LDA gives Br/Si(111) at −3% strain an energy of grafting of -0.699 eV per site.
r2SCAN (Freysoldt) gives AlGaN of 90% aluminum composition grown at 1120 °C and Δμ(N) = −0.18 eV with 10^18.7 silicon atoms per cm³ a log₁₀ of the free-electron density n_e in cm⁻³ of 16.15 and a donor chemical potential relative to saturation of 0.253 eV.
DFT (r2SCAN) predicts that B2 GaRh has a mean atomic volume of 14 Å³ per atom. In experiments on it, the volume is 13.55 Å³/atom (diffraction).
r2SCAN+rVV10 gives a (310) slab of Sr3NPo (Pm-3m) a surface formation energy of 0.4 J/m^2.